First-principles data

| Formula | Symmetry | Case | experiment | Theory | Remark | Result |
|---|---|---|---|---|---|---|
| Mg2HfTa3N6(0001) slab | P63/mcm | - | - | r2SCAN meta-GGA | - | surface energy per unit area 3.07 J m⁻² |
| Ba2CuO3(001) slab | Immm | - | - | r2SCAN meta-GGA | - | r²SCAN adsorption energy E_ads of molecularly adsorbed H2 -0.11 eV |
| AgCuHgSiSe4 | I-4 | Ti on Si's site | - | the study of a defect (r2SCAN, against HSE06's band edges) | - | defect formation energy for a midgap Fermi level, minimized over the allowed atomic chemical potentials 0.47 eV |
| MgP2(111) slab | P41212 | - | - | r2SCAN meta-GGA | - | surface energy per unit area 0.72 J m⁻² |
| Ba5Nb4O15 | P-3m1 | - | volume 14.28 Å³/atom (298 K, diffraction) | r2SCAN meta-GGA | - | volume 14.4 Å³ per atom |
| Pt2CuIn(101) slab | P4/mmm | - | - | r2SCAN meta-GGA | - | vacuum work function 4.65 eV |
| Sn(CO3)2 | Pa-3 | - | - | DD-r2SCANH with spin-orbit coupling | - | calculated band-gap energy 8.22 eV |
| Ba2ErBiO6 | C2/m | Sn at the Bi position | - | r2SCAN, against HSE06's band edges | 4f levels left out | donor level below the CBM 3.10 eV; acceptor transition level relative to the valence band maximum 0.98 eV; deepest defect transition level, from the nearer of the VBM and CBM 0.98 eV |